CAM-B3LYP run on monoclinic TlAsSe2 (space group P21/c, No. 14), geometry from r2SCAN plus rVV10 nonlocal correlation finished: calculated electronic band gap = 3.9 eV
an optimally tuned hybrid with spin-orbit coupling run on orthorhombic BaV2O5(SeO3) (space group Pnma, No. 62), r²SCAN-relaxed geometry finished: calculated electronic band gap = 4.1 eV [experiment: band gap 2.13 eV (powder, UV-vis diffuse reflectance)]
BLYP run on monoclinic Ag7PbP3S12 (space group P21/c, No. 14) (remark: it relaxed far from the starting structure) finished: calculated electronic band gap = 1.6 eV [experiment: Ag7PbP3S12 (monoclinic): band gap 2.09 eV]
HSE06 run on cubic dysprosium arsenide (space group Fm-3m, No. 225), r²SCAN-relaxed geometry (remark: 4f levels left out) finished: calculated electronic band gap = 0.0 eV
B3LYP run on wolframite-type MgWO4 (space group P2/c), on the r2SCAN structure finished: calculated electronic band gap = 5.2 eV [experiment: band gap 4.95 eV (77 K, excitation threshold of thermally stimulated luminescence)]
PBEsol with ACBN0's U's run on hexagonal In2BP3O12 (space group P63/m, No. 176), r²SCAN-relaxed geometry finished: calculated electronic band gap = 7.0 eV
B3LYP run on Rb3Ti3O(PO4)3(P2O7) (space group Pca21) finished: calculated electronic band gap = 4.5 eV [experiment: band gap 3.54 eV (orthorhombic, UV-Vis diffuse reflectance)]
HSE06+D3 run on orthorhombic potassium triniobate (space group Cmcm, No. 63) finished: calculated electronic band gap = 4.2 eV [experiment: band gap 3.7 eV (powder)]
revPBE run on ottemannite tin sesquisulfide (remark: it relaxed far from the starting structure) finished: calculated electronic band gap = 1.5 eV [experiment: band gap 1.1 eV (single crystal, 300 K, indirect, XPS and IPES)]
r2SCAN+rVV10, corrected for spin-orbit coupling run on half-Heusler TiPtSn (space group F-43m) finished: calculated electronic band gap = 0.9 eV
HSEsol run on monoclinic CsCdInTe3 (cesium cadmium indium telluride) (space group C2/c, No. 15) finished: calculated electronic band gap = 2.1 eV [experiment: band gap 1.78 eV (monoclinic)]
DD-RSH-CAM with spin-orbit coupling run on marcasite-type ruthenium diarsenide (space group Pnnm, No. 58), r²SCAN-relaxed geometry finished: calculated electronic band gap = 0.8 eV [experiment: band gap 0.69 eV (powder, temperature-dependent resistivity)]
r2SCAN+D3 run on cubic BTO finished: calculated electronic band gap = 2.2 eV [experiment: band gap 3.41 eV (thermal gap from high-temperature equilibrium conductivity (above 600 C), conductivity minimum vs PO2)]
PBE+D3 run on rock salt lithium bromide finished: calculated electronic band gap = 5.2 eV [experiment: band gap 7.6 eV (NaCl structure)]
r2SCAN, corrected for spin-orbit coupling run on eulytine-type bismuth germanate finished: calculated electronic band gap = 3.7 eV [experiment: band gap 4.1 eV (eulytite, 298 K, approximate)]
rev-vdW-DF2 run on triclinic BaPd(IO3)4 (space group P1, No. 1) finished: calculated electronic band gap = 1.9 eV [experiment: band gap 1.97 eV (UV-vis diffuse reflectance)]
r2SCAN run on triclinic potassium dimolybdate (space group P-1, No. 2) finished: calculated electronic band gap = 3.8 eV
PBEsol+DMFT at 600 K, paramagnetic run on monoclinic NbS2Cl2 (space group C2/m, No. 12), geometry from r2SCAN plus rVV10 nonlocal correlation finished: calculated electronic band gap = 1.5 eV [experiment: band gap 1.89 eV (single crystal, 298 K, indirect, optical absorption)]
PBE0 run on Ba2YbTaO6 (space group Fm-3m) finished: calculated electronic band gap = 5.7 eV
r2SCANh run on TlCl (space group Pm-3m), on the r2SCAN+rVV10 structure finished: calculated electronic band gap = 2.9 eV [experiment: band gap 3.2 eV (single crystal, luminescence excitation spectra)]
HSEsol run on delta-molybdenum mononitride (space group P63mc, No. 186) finished: calculated electronic band gap = 0.0 eV [experiment: band gap 0 eV (a metal, no gap)]
r2SCAN+D4 run on cubic calcium zirconate finished: calculated electronic band gap = 3.9 eV
B3LYP run on orthorhombic Ba2HgS5 (barium mercury sulfide) (space group Pnma, No. 62) finished: calculated electronic band gap = 3.0 eV
B3LYP run on monoclinic thallium gallium diselenide (remark: it relaxed far from the starting structure) finished: calculated electronic band gap = 2.6 eV [experiment: band gap 1.95 eV (monoclinic, indirect)]